DFT results

HSE06@PBE run on SnS [Pnma], +2% uniaxial strain along [001] (remark: doubtful: the k-points may have missed a band edge, or a crossing of bands) finished: calculated E_gap = 1.02 eV [experiment: unstrained SnS (alpha-SnS, orthorhombic Pnma): band gap 1.05 eV]
DFT (PBEsol) run on Ti2CSi [R-3m], +1.6% biaxial strain in the (0001) plane finished: lattice parameter along the a axis = 3.075 Å, c lattice constant = 19.11 Å, volumetric mass density = 4.325 g cm⁻³, mean nearest-neighbour distance = 2.262 Å, minimum first-shell coordination distance d_min of Si = 2.699 Å, longest Si bond length in the first coordination shell = 3.075 Å
rigid-ion Morse (force field) run on Mg2ZnO3 [P-3m1] finished: V/N = 9.4 Å3/atom
DFT (r2SCAN) run on Fe4LaSrO7 [C2] finished: net magnetic moment μ = 0.00 μB per atom
DFT (r2SCAN) run on Al3Ga3N4As2 [Pmm2] finished: volumetric mass density = 4.854 g cm⁻³, mean nearest-neighbour distance = 2.031 Å, lattice parameter along the a axis = 3.412 Å, unit-cell edge length b = 3.463 Å, c lattice constant = 14.36 Å, ⟨d⟩ from the N site to its 4 NNs = 1.987 Å
DFT (PBE) run on CuRuTaTi [F-43m], -0.8% (001) biaxial strain finished: V/N = 15.2 Å3/atom
DFT (r2SCAN) run on Fe6PtCu [P4/mmm] finished: electronic density of states near the Fermi level (within about 0.2 eV) = 0.847 states/eV per atom, spin polarization ratio near the Fermi energy = -70.23 %, largest local magnetic moment (spin contribution) = 2.999 μB
DFT (PBE) run on rock-salt VN [Fm-3m] finished: elastic constant C44 = 124.2 GPa, Poisson's ratio (Voigt–Reuss–Hill average) = 0.286, longitudinal sound velocity vl (polycrystalline) = 9.225 km s⁻¹, shear sound speed (polycrystalline) = 5.052 km s⁻¹, Debye temperature ΘD from the average sound velocity = 813.1 K [experiment: Debye temperature 527 K (NaCl type, 298 K, diffraction, X-ray Debye-Waller factors); VN (Fm-3m): C44 133 GPa (film, line-focus acoustic microscopy), Poisson's ratio 0.256 (film, VRH average of measured elastic constants)]
DFT (PBE) run on Cu2GaAlSe4 [I-4], -0.5% uniaxial strain along [001] finished: me* = 0.07 m_0
DFT (PBEsol) run on B2AsSb [R3m] finished: V/N = 15.8 Å3/atom
GFN1-xTB (tight binding) run on Si3CGe2 [P3m1], +2% (0001) biaxial strain finished: V/N = 19.4 Å3/atom
DFT (LDA) run on CoAg [P3m1], no spin (remark: doubtful: it includes the strain energy of another functional's geometry) finished: ΔE vs. the FM-initialized calculation = 225.3 meV per Co atom
PET-OMat-S (machine-learned potential) run on Ni4AuCuSn2 [R-3m] finished: ΔEf = -0.12 eV atom⁻¹
DFT (PBE) run on Al2AsSb [R3m], +3% [11-20] uniaxial strain finished: average transverse strain = -0.727 %
HSE06@PBE run on KRbS3 [Cmc2_1], -1.5% [001] uniaxial strain finished: calculated lowest direct bandgap = 2.470 eV
MACE-MPA-0 (machine-learned potential) run on MgZn2O3 [P3m1] finished: bulk modulus B0 = 125 GPa
DFT (PBEsol) run on AlGe2TaO6 [P4/mmm], at 10 GPa finished: (V − V0)/V0 = -4.451 %
vdW-DF-cx run on TiZrGe2 [P4/mmm] finished: bulk modulus B0 = 114 GPa
PET-OMat-S+D3(BJ) (machine-learned potential) run on TiO2 [P42/nmc] finished: V/N = 9.9 Å3/atom [experiment: TiO2 (P42/mnm): volume 10.40 Å³/atom (diffraction)]
DFT (PBE) run on HfZr2NbO8 [Pmm2], +1.5% uniaxial strain along [100] finished: V/N = 11.3 Å3/atom
DFT (PBE) run on Au finished: electronic density of states near the Fermi level (within about 0.2 eV) = 0.292 states/eV per atom, mean carrier speed at the Fermi energy = 13.25 10⁵ m/s, shear modulus (VRH average) = 18.43 GPa, polycrystalline Young's modulus (Hill) = 52.97 GPa, elastic constant C11 = 155.1 GPa, elastic constant C12 = 133.5 GPa [experiment: shear modulus 28.2 GPa (polycrystal), Young's modulus 78.5 GPa (300 K), C11 186 GPa (fcc), C12 157 GPa (fcc)]
DFT (PBE) run on CoPdSi [Amm2] (remark: doubtful: it includes the strain energy of another functional's geometry) finished: ΔEf = -0.41 eV atom⁻¹
DFT (r2SCAN) run on ilmenite-type LiNbO3 [R-3] finished: ΔEf = -2.77 eV atom⁻¹ [experiment: LiNbO3 (R3c): formation enthalpy -1338 kJ/mol]
DFT (PBE) run on Al4Ni3 [C2/m] finished: minimum first-shell coordination distance d_min of Ni = 2.402 Å, longest Ni bond length in the first coordination shell = 2.519 Å
hybrid DFT (HSE06) run on GaSc4YN6 [C2] finished: calculated E_gap = 1.58 eV
Stillinger-Weber (force field) run on 24R-ZnS, +2% strain along [0001], no Poisson relaxation finished: E(ε) − E(0) = 2.441 meV per atom, uniaxial stress (tension positive) = 1.956 GPa
DFT (r2SCAN) run on L12 TiPt3 [Pm-3m], +2.4% biaxial strain in the (001) plane, other dimensions held (remark: without LO-TO splitting) finished: highest optical phonon frequency at Γ = 154 cm-1
rev-vdW-DF2 run on PtSn4Te10 [P-3m1] finished: lattice parameter along the a axis = 4.234 Å, c lattice constant = 28.77 Å, volumetric mass density = 7.234 g cm⁻³, mean nearest-neighbour distance = 2.980 Å, minimum first-shell coordination distance d_min of Pt = 2.761 Å, longest Pt bond length in the first coordination shell = 2.761 Å
MACE-MPA-0 (machine-learned potential) run on Pt6CoMn [Pmm2] finished: ΔEf = -0.14 eV atom⁻¹
MACE-MPA-0 (machine-learned potential) run on AlTlNi6N2 [P4/mmm], (001) plane strained biaxially by +2.25%, remaining dimensions unchanged finished: E(ε) − E(0) = 12.56 meV per atom, avg. in-plane stress (+ = tension) = 7.354 GPa
DFT (r2SCAN) run on monoclinic RuP4 finished: ΔEf = -0.52 eV atom⁻¹
RPBE run on monoclinic SnK2Cl6 finished: calculated lowest direct bandgap = 3.019 eV